First-principles data

formula, symmetry, case, method, result, observed
tetragonal GeTiZr, #139, using the TiVGe cell parameters, HSE12+SOC, calculated band gap Eg 0.00 eV, -
C15 Co2Zr, -, under uniaxial strain of +0.8% in the [001] direction, DFT (LDA), average volume per atom 12.8 Å³ per atom, unstrained Co2Zr (Fd-3m): volume = 13.89 Å³/atom (diffraction)
monoclinic NP3Pt2, #4, -, DFT (r2SCAN), ΔE_mix vs. Pa-3 PtN2 and Pa-3 PtP2 64.86 meV/atom, -
orthorhombic In2RhY, #63, (100) plane strained biaxially by +1.6%, DFT (PBEsol), frequency of the lowest Γ-point optical mode (negative values denote imaginary frequencies) 81.47 cm⁻¹, -
orthorhombic Cl2Ge, #19, -, hybrid DFT (HSE06), calculated band gap Eg 3.31 eV, -
trigonal AlCd, #164, superlattice period 2 + 2, hybrid DFT (HSE06), calculated band gap Eg 0.00 eV, -
tetragonal HfNYZr2, #123, -, DFT (r2SCAN), E_f -0.63 eV atom⁻¹, -
orthorhombic CuIrS4Sn, #74, -, SOGGA, hole conductivity effective mass (directional harmonic mean) 0.608 m_0, -
A15 Mo3Si, #223, -, DFT (PBEsol), unit-cell parameter a 4.862 angstrom; calculated density 9.131 g cm⁻³; mean nearest-neighbor separation 2.503 angstrom, "a = 4.89 Å (cubic), density = 8.97 g/cm³ (A15, from lattice constants, X-ray)"
tetragonal CaIrSn, #129, (001) plane strained biaxially by -1.5%, r²SCAN+SOC, average volume per atom 22.7 Å³ per atom, -
L12 Pt3Sn, #221, (001) plane strained biaxially by -1%, PBEsol+SOC, mean density of states in a window of roughly ±0.2 eV centred on EF 0.326 states/eV per atom; average band velocity magnitude at EF 2.534 10⁵ m/s, -
monoclinic Ag2HgSe3SnTe, #8, -, hybrid DFT (HSE06), calculated band gap Eg 0.26 eV, -
MgCdPd3Si, R3m, -0.8% uniaxial strain along [1-100], DFT (PBEsol), frequency of the lowest Γ-point optical mode (negative values denote imaginary frequencies) -41.96 cm⁻¹, -
hexagonal Ni5Pt, #187, -, DFT (LDA), net magnetic moment μ 0.55 μB per atom, -
monoclinic K2PtSSe, #15, -, PET-OMat-S (machine-learned potential), shear sound speed (polycrystalline) 1.704 km/s; ΘD (elastic) 189.6 K, -
orthorhombic LaN6W2Y, #38, -, DFT (r2SCAN), unit-cell parameter a 6.174 angstrom; b-axis length 3.482 angstrom; lattice parameter c 13.47 angstrom; calculated density 7.794 g cm⁻³; mean nearest-neighbor separation 1.969 angstrom, -